compound	symmetry	system	method	volume [Å3/atom]	expt.
Al2 O3	Pna2_1, no. 33	-2% biaxial strain in the (001) plane	r²SCAN	8.7	unstrained Al2 O3 (Pna21): volume = 8.97 Å³/atom (diffraction)